Simulation summary

DFT (PBEsol) gives As on the P site in hexagonal Cu3P (1 in every 6 substituted) an energy of substitution of 0.57 eV.
HSE06 hybrid DFT gives a BiYO4(001) slab (P2/c) (5.4 Å thick layer) a calculated band-gap energy of 3.18 eV.
DFT-LDA predicts that SrFeN2 (Cmce) has an electronic density of states near the Fermi level (within about 0.4 eV) of 0.629 states/eV per atom.
r2SCAN+D3(BJ) gives Fe on the Se site (site 2 of 2) in γ-GaSe (R3m) (1 in every 14 substituted) (remark: doubtful) a total spin magnetic moment of the cell of 2 μB and a largest local magnetic moment (spin contribution) of 2.646 μB.
TM predicts that Na on the Cr site in cubic Laves phase Cr2Ta (1 in every 16 substituted) (remark: doubtful: it includes the strain energy of another functional's geometry) has an energy of substitution of 4.77 eV.
BLYP predicts that a Ni4Mg2C(001) slab (I4_1/amd) (11.2 Å thick layer) has an E_vac − EF of 3.08 eV.
vdW-DF3-opt2 gives ZrS (P4/nmm) an electronic density of states near the Fermi level (within about 0.4 eV) of 0.632 states/eV per atom.
HSE06 hybrid DFT gives a neutral S vacancy (site 3 of 4) in Mg2Pb5S4Se3 (R3m) (42-atom cell) a mean outward NN displacement Δr around the defect of -0.093 Å and a largest displacement magnitude among host-lattice atoms of 0.129 Å.
HSE06 hybrid DFT gives Ir substituting for Lu in Lu2Si2O7 (C2/m) (1 in 6) an energy of substitution of 9.34 eV.
r2SCAN meta-GGA gives the (10-10) surface of FeAl6Ge2 (P-62m) (11.7 Å film) an avg. NN distance rNN of 2.461 Å, a slab thickness between the outermost nuclei of 9.971 Å and a separation of the closest pair of atoms of 2.367 Å.
PBEsol+DMFT predicts that a neutral Pd vacancy (next to 12 Pd) in CaPd7 (Fm-3m) (32-atom cell) has a maximum dynamically screened moment of a d shell in the paramagnetic state of 0.091 μB and a max. instantaneous d moment of 0.690 μB.
SevenNet-l3i5 (machine-learned potential) gives WFe2Ni (I-4m2) a G_VRH of 83.52 GPa, a modulus of elasticity (Hill average) of 228.2 GPa, a C11 of 308.1 GPa, a C12 of 260.2 GPa, a C13 of 265.9 GPa and a C33 of 389.0 GPa.
HSE06 hybrid DFT predicts that a Pb3Ba(0001) slab (R-3m) (14.3 Å thick layer) has a calculated band-gap energy of 0.00 eV. Measurements on bulk Pb3Ba (R-3m) find a band gap of 0 eV (a metal, no gap).
PET-OMAD-S (machine-learned potential) gives AlPt3Y2 (P6_3/mmc) a C44 of 40.10 GPa and a Poisson's ratio νH in the Hill approximation of 0.311.
SG4 predicts that an ordered Hf0.2Zr0.8C(110) slab (I4/mmm) (9.3 Å thick layer) has a calculated band-gap energy of 0.00 eV.
r2SCAN meta-GGA gives a neutral missing Zn atom in Zn4WHf (F-43m) (periodic cell with 24 atoms) an electronic density of states near the Fermi level (within about 0.4 eV) of 0.626 states/eV per atom.